Calculated properties

At the r2SCAN meta-GGA level, Al3Pt6Ge2Si [P21, #4] shows a ρ of 13.16 g cm⁻³, a signed distance to the hull of all other phases (positive above) of 166 meV atom⁻¹, an E_coh of 5.44 eV/atom and a density of states at the Fermi level of 0.29 per eV per atom.
At the a fit to the RPA's screening (on r2SCAN's bands) level, TlHg5K9Te5 [I-4, #82] shows a screening parameter of 1.10 Å⁻¹.
According to r2SCAN meta-GGA, the (11-24) face of NbGaBa2O6 [P63/mmc, #194] has a surface energy γ of 1.1 J m⁻².
At the r2SCAN meta-GGA level, the (0 1 0) face of Pt8K2P [Amm2, #38] (another cut) shows a surface energy γ of 1.2 J m⁻².
At the r2SCAN meta-GGA level, Re3Ca2O12 [C2/c, #15] shows a K_0 of 45 GPa.
At the r2SCAN meta-GGA level, Ni3Fe [Cmmm, #65] shows a net magnetic moment μ of 1.3 μB per atom. Measurements on Ni3Fe (Cu3Au type, Pm-3m) find a saturation moment per atom of 1.2 μB (0 K, ordered state).
At the r2SCAN meta-GGA level, Mn4N3 [Cmmm, #65] shows a net magnetic moment μ of 0.0 μB per atom.
At the r2SCAN meta-GGA level, Nd4O5Se [P-3m1, #164] shows an E_f of -3.4 eV/atom.
According to r2SCAN meta-GGA, ScLu4Gd3H8O8 [P-4, #81] has an E_f of -2.4 eV/atom.
At the DFT (PBEsol) level, NaSr2(SO4)2(OH) [P31] shows a V/N of 13 Å^3/atom.
According to r2SCAN+rVV10, GaNaO2 [Pnma, #62] has a V/N of 11 Å^3/atom. Measurements on GaNaO2 (Pna21) find a volume of 13.12 Å³/atom (diffraction).
At the r2SCAN meta-GGA level, the (0 1 0) face of W2HfO6 [P21/c, #14] shows an E_vac − E_F of 4.4 eV.
At the r2SCAN+rVV10 level, AlCdSbS [R3m, #160] shows a shear modulus G of 24 GPa and a Young's modulus of 64 GPa.
At the r2SCAN meta-GGA level, MgCs2I2Cl2 [I4/mmm, #139] shows a shear modulus G of 7 GPa and a Young's modulus of 18 GPa.
According to r2SCAN meta-GGA, Re3InN6 [R32, #155] (elements: metals) has a lowest energy change on exchanging the positions of two dissimilar atoms of 9.41 eV.
According to r2SCAN meta-GGA, Al14O20(O2) [C2/m] (no spin) has a V/N of 10 Å^3/atom.